First-principles data

formula & space group & case & theory & remark & computed band gap [eV] & experiment \\
\hline
yellow-phase cesium lead iodide & - & r2SCAN+rVV10 optimized structure & mBJ & - & 3.17 & - \\
tetragonal strontium molybdate & - & - & LAK & - & 4.19 & - \\
α-germanium selenide & - & - & HSE06 & - & 1.37 & band gap = 1.2 eV (optical) \\
GdFeO3 & Pnma & - & r²SCAN+D3 & - & 1.66 & band gap = 2.18 eV (powder, UV-vis diffuse reflectance) \\
Ruddlesden–Popper Sr$_{3}$Ti$_{2}$O$_{7}$ & #139 & r²SCAN-relaxed geometry & HSE06 with spin-orbit coupling & - & 3.44 & band gap = 3.2 eV (layered perovskite) \\
Ruddlesden-Popper strontium orthotitanate & - & - & PBE & - & 1.99 & band gap = 3.52 eV (powder, 295 K, diffuse reflectance) \\
rutile chromium dioxide & #136 & - & HSE06+D3 & - & 0.00 & - \\
rhombohedral arsenic triiodide (AsI$_{3}$) & #148 & - & PBEsol & it relaxed far from the starting structure & 2.03 & band gap = 2.31 eV (90 K, indirect, optical absorption) \\
cubic barium zirconate & #221 & r²SCAN-relaxed geometry & G0W0 from r²SCAN & - & 5.14 & band gap = 5.33 eV (cubic perovskite) \\
monoclinic Pb$_{2}$Nb$_{2}$O$_{3}$(SeO$_{3}$)$_{4}$ & #15 & r²SCAN-relaxed geometry & mBJ & - & 3.12 & Pb2Nb2O3(SeO3)4 (monoclinic): band gap = 3.15 eV \\
NaCl-type ytterbium monosulfide & - & - & SCAN & - & 0.00 & optical gap = 1.1 eV (optical absorption) \\
CsYTe3O8 & R-3 & on the r2SCAN structure & DD-r²SCANH with spin-orbit coupling & - & 5.63 & - \\
alpha-NaVO3 & C2/c & - & r2SCAN & - & 3.60 & band gap = 3.1 eV (powder, 295 K, diffuse reflectance) \\
trigonal palladium ditelluride (PdTe$_{2}$) & #164 & - & PBE0 & - & 0.00 & band gap = 0 eV (C6, a metal, no gap) \\
hexagonal copper(II) sulfide & - & - & r²SCAN-L & - & 0.00 & - \\
zinc-blende InAs & F-43m & on the r2SCAN+rVV10 structure & QSGW with the vertex & - & 0.45 & band gap = 0.35 eV (zincblende, 298 K, direct) \\
Tl2TeI6 & P21/c & on the r2SCAN+rVV10 structure & G0W0 from r²SCAN & - & 2.43 & optical gap = 1.47 eV (optical) \\
rhombohedral antimony telluride & - & r2SCAN+rVV10 optimized structure & r²SCAN0 & - & 0.97 & band gap = 0.3 eV (300 K) \\
monoclinic Tl$_{2}$CeP$_{2}$S$_{7}$ & #14 & r2SCAN+rVV10 optimized structure & r²SCAN0 & - & 4.05 & - \\
Bi4O3(BO3)2 & P21/c & - & r²SCANh & - & 3.99 & band gap = 3.02 eV \\
molybdite (molybdenum trioxide) & - & - & HSEsol & - & 3.26 & band gap = 2.9 eV (crystalline) \\
CdI2-type magnesium iodide & - & - & HSE06 & - & 4.61 & - \\
orthorhombic Bi$_{2}$I$_{4}$O$_{13}$ & #19 & - & HSE06+D3 & - & 4.46 & - \\
K2SO4 & Pnma & - & revPBE+D3 & - & 5.59 & - \\
tetragonal cadmium telluromolybdate (CdMoTeO$_{6}$) & #113 & - & r²SCAN+D3 & D3 may have made this false & 3.49 & band gap = 3.59 eV (tetragonal) \\
orthorhombic Th$_{2}$Se$_{5}$ & #60 & - & HSE06+D3 & - & 1.35 & - \\
orthorhombic praseodymium scandate (PrScO$_{3}$) & #62 & r²SCAN-relaxed geometry & PBEsol-1/2 & 4f levels left out & 6.48 & band gap = 4.74 eV \\
cubic potassium tantalate & - & r²SCAN-relaxed geometry & CAM-B3LYP & - & 6.65 & band gap = 3.5 eV (powder, diffuse reflectance) \\
monoclinic CsCdInTe$_{3}$ & #15 & r2SCAN+rVV10 optimized structure & TASK & - & 2.41 & band gap = 1.78 eV (monoclinic) \\
tetragonal TlInTe2 & I4/mcm & on the r2SCAN+rVV10 structure & evGW0 & - & 1.26 & band gap = 0.86 eV (indirect) \\
K2Mg(CO3)2 & R-3m & - & r²SCAN+rVV10 & - & 4.87 & - \\
Ba4B11O20F & Cmc21 & on the r2SCAN structure & LC-ωPBE & - & 12.30 & - \\